Formula, Space group, Theory, Volume [Å³ per atom], experiment
cubic Na (sodium), Im3̄m, revPBE, 38.4, "volume 37.71 Å³/atom (5 K, diffraction)"